DFT results

We ran LDA on In4P3Sb in P-43m, no. 215 and found that its volume is 27 Å³ per atom.
We ran PBE on Bi2SeS2 in Pnma, no. 62 and found that its formation energy is -0.4 eV per atom.
We ran PBE on a neutral missing N atom (site 2 of 2) in Hf2NbN3 in Immm, no. 71 (30-atom cell) and found that its density of states within about 0.4 eV of the Fermi level is 0.359 states/eV per atom.
We ran LDA on CrGe2Se2S in Immm (remark: doubtful: the cell and its end members may not have kept one structure) and found that its energy of mixing from CrGe2Se3 and CrGe2S3 in the Immm structure is 17.21 meV/atom.
When IrCoGeSi in P21, no. 4 is calculated with r2SCAN+rVV10 (remark: doubtful: it includes the strain energy of another functional's geometry), the formation energy is -0.3 eV per atom.
We ran PET-OMat-S+D3(BJ) (machine-learned potential) on InGaScN3 in P21, no. 4 and found that its shear modulus (Hill average) is 57.00 GPa, its Young's modulus (Hill average) is 151.2 GPa, its highest zone-centre vibration of the computed cell is 619.5 cm⁻¹, its Poisson's ratio (Hill average) is 0.326, its longitudinal speed of sound in a polycrystal is 6.357 km/s and its transverse speed of sound in a polycrystal is 3.227 km/s.
When NbWS4 in Pmmn is calculated with optB88-vdW, the density of states within about 0.4 eV of the Fermi level is 0.435 states/eV per atom.
When a neutral F vacancy in perovskite KMgF3 in Pm-3m (40-atom cell) is calculated with r2SCAN+rVV10, the net spin moment of the cell is 1 μB and the largest spin moment on one atom is 0.020 μB.
When Sn substituting for In in Al3In in R-3m, no. 166 (under -1.5% of biaxial strain in the (111) plane, 25% Sn) is calculated with r2SCAN, the density of states within about 0.4 eV of the Fermi level is 0.386 states/eV per atom.
When Hg substituting for Ga in FeSi-type PtGa (1 in 16) is calculated with PBE (remark: doubtful), the density of states within about 0.4 eV of the Fermi level is 0.284 states/eV per atom.
We ran PBE on FeVO4 in Cmcm (remark: not the ground state) and found that its largest spin moment on one atom is 3.983 μB. As measured, FeVO4 (P-1) has an ordered moment of 4.51 μB (for Fe, the largest of three sites, along the ellipse's major axis, at 2 K, by neutron diffraction).
We ran PBE on a neutral missing Si atom (site 2 of 2) in MoSiC2 in P3m1, no. 156 (32-atom cell) and found that its density of states within about 0.4 eV of the Fermi level is 0.439 states/eV per atom.
We ran SevenNet-l3i5 (machine-learned potential) on a neutral Te antisite on the Mg site in MgCdTe2 in R3m, no. 160 (28-atom cell, from the pure elements) and found that its formation energy is 2.6 eV.
We ran PBEsol on a (1 0 0)-oriented GaAlS3 surface in C2/m, no. 12 (22.7 Å film) and found that its mean distance to the nearest neighbour is 2.286 Å, its distance between the film's outermost nuclei is 20.65 Å and its shortest distance between two atoms is 2.231 Å.
When a (110) film of AuCu (about 10 Å thick) is calculated with LDA (remark: doubtful), the density of states within about 0.2 eV of the Fermi level is 0.369 states/eV per atom.
We ran PBEsol on Ta2AsP in Imm2, no. 44 and found that its density of states within about 0.4 eV of the Fermi level is 0.194 states/eV per atom.
We ran PBE on vanadium substituting for Si (next to 4 C) in SiC in Amm2, no. 38 (under +3% of biaxial strain in the (001) plane (on the ordered crystal's own axes), 1 in 16) and found that its net spin moment of the cell is 1 μB and its largest spin moment on one atom is 1.174 μB.
When a neutral missing Al atom (site 3 of 3) in In2Al3Sb5 in P1, no. 1 (30-atom cell) is calculated with PBE, the mean outward shift of the defect site's first shell of neighbours is -0.305 Å and the largest shift of a host atom is 0.706 Å.
We ran PBE+D3(BJ) on the neutral O interstitial in ZrSnS2Se2 in Pm, no. 6 (24-atom cell, from the pure elements) and found that its formation energy is -2.0 eV.
When a (0 0 1)-oriented γ-TiCu surface (17.8 Å film) is calculated with PET-OMat-S (machine-learned potential), the surface energy is 2.4 J/m².
When a (0 1 0)-oriented NbAl surface in Cmmm, no. 65 (12.9 Å film) is calculated with PET-OMat-S (machine-learned potential), the surface energy is 1.6 J/m².
We ran HSE06@PBE on a (1 1 0)-oriented BPC2 surface in P2221, no. 17 (14.3 Å film) and found that its electron affinity is 4.4 eV.
We ran LDA on a two-dimensional structure of In2TeSe in R3m, no. 160 (1 layer) and found that its hole mass (harmonic mean over directions) is 0.208 m_e.
We ran PBEsol on the (11-20) surface of AlBNP in P3m1 (6.3 Å film) and found that its ionization potential is 5.3 eV.